Simulation summary

## rhombohedral Na$_{4}$AsF (space group #166)
DFT (PBE) results
cell volume per atom: 21.1 Å³ per atom

## YIn2AlO6 (space group R3), -0.8% uniaxial strain along [0001]
DFT (r2SCAN) results
mean transverse strain ε$_{trans}$: 0.195 %

## ZrSi5N8 (space group Pm), on the lattice of GeSi5N8
DFT (PBEsol) results
remark: doubtful
electron effective mass: 1.03 m_e

## orthorhombic CoNi$_{2}$Cu$_{3}$ (space group #47), -3% uniaxial strain along [010]
EAM (force field) results
cell volume per atom: 11.4 Å³ per atom

## rhombohedral Al$_{2}$InGaO$_{6}$ (space group #146), +1.6% uniaxial strain along [11-20], other dimensions held
HSE06@PBE results
theoretical smallest direct gap: 4.651 eV

## orthorhombic Nd$_{2}$Ni$_{7}$Si$_{4}$ (space group #31)
DFT (PBE) results
enthalpy of formation: -0.69 eV atom⁻¹

## monoclinic Be$_{5}$Fe$_{2}$Al$_{4}$ (space group #12)
rSCAN results
cell volume per atom: 11.1 Å³ per atom

## Sc2InN3 (space group I4/mmm)
DFT (PBEsol) results
bulk elastic modulus: 199 GPa

## C54 titanium disilicide (space group #70)
DFT-LDA results
cell volume per atom: 13.6 Å³ per atom
measured: volume 14.14 Å³/atom (diffraction)

## orthorhombic FeCoPtNi (space group #47), +1.6% uniaxial strain along [001], other dimensions held
DFT (PBEsol) results
theoretical band gap: 0.00 eV

## rhombohedral In$_{5}$P$_{3}$As$_{2}$ (space group #160)
GFN1-xTB (tight binding) results
cell volume per atom: 27.1 Å³ per atom

## cubic gold (Au) (space group #225)
EAM (force field) results
G$_{Hill}$: 27.58 GPa
E$_{VRH}$: 78.43 GPa
elastic tensor component C$_{11}$: 186.7 GPa
elastic tensor component C$_{12}$: 157.7 GPa
elastic tensor component C$_{44}$: 42.28 GPa
measured: shear modulus 27 GPa (fcc), Young's modulus 78 GPa (isotropic), C11 201.6 GPa (single crystal, 0 K), C12 157 GPa (fcc), C44 42 GPa (fcc, 298 K)

## Zr4Al2CN (space group P-31m)
WC results
remark: doubtful: it includes the strain energy of another functional's geometry
enthalpy of formation: -0.99 eV atom⁻¹

## orthorhombic Sn$_{2}$BiTaO$_{6}$ (space group #25)
rVV10 results
electron effective mass: 0.59 m_e

## orthorhombic PNbO$_{4}$ (space group #65)
DFT (PBE) results
remark: doubtful
D(E) averaged from about 0.2 eV below to about 0.2 eV above E$_{F}$: 0.060 states/eV per atom

## monoclinic Sr$_{2}$MgB$_{2}$Se$_{6}$ (space group #12)
DFT (PBEsol) results
hole conductivity effective mass (directional harmonic mean): 0.501 m_e

## orthorhombic copper dialuminide (CuAl$_{2}$) (space group #38), at 1.5 GPa
DFT (PBEsol) results
remark: doubtful
D(E) averaged from about 0.2 eV below to about 0.2 eV above E$_{F}$: 0.332 states/eV per atom

## hexagonal In$_{2}$GaAlO$_{6}$ (space group #187)
HSEsol results
theoretical band gap: 3.42 eV

## tetragonal CuZnCl$_{4}$ (space group #115), -2.25% biaxial strain in the (001) plane
PBE+D3(BJ) results
unit-cell parameter a: 3.558 Å
c lattice constant: 10.89 Å
mass density: 3.261 g/cm³
average nearest-neighbour interatomic distance: 2.259 Å
d$_{min}$(Cu–first shell): 2.241 Å
longest Cu–neighbour distance in the first coordination sphere: 2.241 Å

## orthorhombic TiSnSi$_{2}$O$_{8}$ (space group #59)
DFT (r2SCAN) results
remark: doubtful: it includes the strain energy of another functional's geometry
energy difference ΔE with respect to the Immm ordered configuration: -4.983 meV/atom

## In4Sb3P (space group P-43m)
DFT-LDA results
bulk elastic modulus: 51 GPa

## orthorhombic Ni$_{3}$Cu$_{3}$Sn$_{2}$ (space group #38), +1.5% biaxial strain in the (001) plane
DFT (PBEsol) results
D(E) averaged from about 0.2 eV below to about 0.2 eV above E$_{F}$: 0.521 states/eV per atom
strain energy E$_{s}$: 4.095 meV/atom
average in-plane stress (σ$_{xx}$ + σ$_{yy}$)/2 (tensile > 0): 3.411 GPa

## orthorhombic SnSiO$_{4}$ (space group #20), +1.6% uniaxial strain along [100]
DFT (PBE) results
cell volume per atom: 17.6 Å³ per atom

## WMoO6 (space group P4mm)
DFT (PBEsol) results
unit-cell parameter a: 5.304 Å
c lattice constant: 3.963 Å
mass density: 5.596 g/cm³
average nearest-neighbour interatomic distance: 1.817 Å
longest O–neighbour distance in the first coordination sphere: 1.900 Å

## ilmenite zinc metastannate
DFT (PBEsol) results
remark: doubtful: it includes the strain energy of another functional's geometry
enthalpy of formation: -1.55 eV atom⁻¹

## hexagonal TiMoN$_{2}$ (space group #187), -0.5% biaxial strain in the (0001) plane
DFT (r2SCAN) results
D(E) averaged from about 0.2 eV below to about 0.2 eV above E$_{F}$: 0.482 states/eV per atom
strain energy E$_{s}$: 0.393 meV/atom
average in-plane stress (σ$_{xx}$ + σ$_{yy}$)/2 (tensile > 0): -2.075 GPa

## trigonal Cu$_{2}$HgSiO$_{4}$ (space group #164)
SevenNet-l3i5 (machine-learned potential) results
lowest zone-center optical phonon frequency (negative if imaginary): 26.73 cm⁻¹

## hexagonal Ta$_{3}$Mn$_{3}$Sn$_{2}$ (space group #187)
revTPSS results
D(E) averaged from about 0.2 eV below to about 0.2 eV above E$_{F}$: 0.898 states/eV per atom
spin polarisation near the Fermi level: -13.42 %
largest atomic spin magnetic moment: 1.979 Bohr magnetons

## AlBNSb (space group R3m)
SevenNet-0 (machine-learned potential) results
enthalpy of formation: -0.25 eV atom⁻¹

## W3HfSi5 (space group Cm)
DFT (r2SCAN) results
D(E) averaged from about 0.2 eV below to about 0.2 eV above E$_{F}$: 0.334 states/eV per atom

## orthorhombic sodium metasilicate (Na$_{2}$SiO$_{3}$) (space group #36), +2% biaxial strain in the (010) plane
DFT (PBEsol) results
strain energy E$_{s}$: 3.266 meV/atom
average in-plane stress (σ$_{xx}$ + σ$_{yy}$)/2 (tensile > 0): 2.171 GPa

## cubic beryllium oxide (BeO) (space group #216), +0.8% biaxial strain in the (111) plane
DFT (PBE) results
strain energy E$_{s}$: 1.319 meV/atom
average in-plane stress (σ$_{xx}$ + σ$_{yy}$)/2 (tensile > 0): 4.137 GPa